Compound & Symmetry & Method & Remark & Result & experiment \\
\hline
CaFe2O4-type Co2CaO4 & - & DFT-HSE06 & - & calculated E_g^dir 3.55 eV; calculated band gap including spin-orbit coupling 3.55 eV & - \\
Nb2TiO7 & #8 & DFT-HSE06 & - & calculated E_g^dir 2.79 eV; calculated band gap including spin-orbit coupling 2.79 eV & - \\
Ba2GeTe2Se2 & #11 & GW (G0W0 from r2SCAN) & - & calculated E_g^dir 2.08 eV; quasiparticle weight at the valence band maximum 0.77; renormalisation factor Z at the conduction-band minimum 0.79; calculated band gap including spin-orbit coupling 1.96 eV; calculated smallest same-k valence-to-conduction gap with SOC 1.96 eV & - \\
Ca2Fe3SbP6O24 & #146 & r2SCAN+U & - & calculated E_g^dir 2.77 eV; calculated band gap including spin-orbit coupling 2.72 eV & - \\
KNaLiBr3 & P21/m & DFT-HSE06 & - & calculated E_g^dir 5.54 eV; calculated band gap including spin-orbit coupling 5.40 eV; calculated smallest same-k valence-to-conduction gap with SOC 5.40 eV & - \\
Ag5LiCl6 & #12 & DFT-HSE06 & - & calculated E_g^dir 2.76 eV; calculated band gap including spin-orbit coupling 2.67 eV & - \\
SmPmNa2S4 & #10 & DFT-HSE06 & 4f levels left out & calculated E_g^dir 3.10 eV & - \\
CdNa2O2 & #14 & DFT-HSE06 & - & calculated E_g^dir 2.29 eV; calculated band gap including spin-orbit coupling 2.27 eV & - \\
FeTlRbCl5 & #15 & r2SCAN+U+rVV10 & - & calculated E_g^dir 2.07 eV; calculated band gap including spin-orbit coupling 2.07 eV & - \\
RhNiAc2O6 & #14 & DFT-HSE06 & - & calculated E_g^dir 1.67 eV & - \\
InBaAs & #156 & DFT-HSE06 & - & calculated E_g^dir 0.93 eV; calculated band gap including spin-orbit coupling 0.73 eV & - \\
HAsTeO5 & #14 & DFT-HSE06 & - & calculated E_g^dir 4.78 eV; calculated band gap including spin-orbit coupling 4.58 eV; calculated smallest same-k valence-to-conduction gap with SOC 4.74 eV & - \\
Y3Si5ON9 & #57 & DFT-HSE06 & - & calculated E_g^dir 4.32 eV; calculated band gap including spin-orbit coupling 3.82 eV & band gap 4.0 eV (powder) \\
SnGaLiO4 & #74 & DFT-HSE06 & - & calculated E_g^dir 4.52 eV; calculated band gap including spin-orbit coupling 4.52 eV; calculated smallest same-k valence-to-conduction gap with SOC 4.52 eV & - \\
Cd2V2O7 & C2/m & DFT-HSE06 & - & calculated E_g^dir 4.21 eV; calculated band gap including spin-orbit coupling 3.95 eV & - \\
åkermanite (MgCa2Si2O7) & - & GW (G0W0 from r2SCAN) & - & calculated E_g^dir 8.22 eV; quasiparticle weight at the valence band maximum 0.80; renormalisation factor Z at the conduction-band minimum 0.86 & - \\
AlTaO4 & C2/m & DFT-HSE06 & - & calculated E_g^dir 6.11 eV; calculated band gap including spin-orbit coupling 5.78 eV; calculated smallest same-k valence-to-conduction gap with SOC 6.09 eV & - \\
Rb2NiF6 & Fm-3m & DFT-HSE06 & - & calculated E_g^dir 4.68 eV; calculated band gap including spin-orbit coupling 4.62 eV & - \\
K2Fe2O(C2O4)2Cl2·4H2O & #43 & DFT-HSE06 & - & calculated E_g^dir 3.81 eV & - \\
VZnF6 & #12 & DFT-HSE06 & - & calculated E_g^dir 3.35 eV & - \\
Ta2Zn2O7 & #12 & DFT-HSE06 & - & calculated E_g^dir 5.28 eV; calculated band gap including spin-orbit coupling 5.13 eV; calculated smallest same-k valence-to-conduction gap with SOC 5.27 eV & - \\
hexagonal SrNiO3 & P63/mmc & DFT-HSE06 & - & calculated E_g^dir 3.20 eV; calculated band gap including spin-orbit coupling 3.02 eV & - \\
CsTl2TaO4 & Imm2 & DFT-HSE06 & - & calculated E_g^dir 3.98 eV; calculated band gap including spin-orbit coupling 3.90 eV; calculated smallest same-k valence-to-conduction gap with SOC 3.90 eV & - \\
In2UBr6 & P21/c & DFT-HSE06 & - & calculated E_g^dir 2.68 eV & - \\